* Ge2SbSe3Y6 (No. 12): r²SCAN+rVV10 volume 25.5 A^3/atom
* congolite (iron chlorine boracite): r²SCAN+U volume 9.4 A^3/atom; vs experiment: volume = 9.41 Å³/atom (diffraction)
* TlSnGe2Br8 (P-1): r²SCAN+rVV10 volume 33.2 A^3/atom
* AuIn3Sr2 (No. 8): r2SCAN meta-GGA volume 28.1 A^3/atom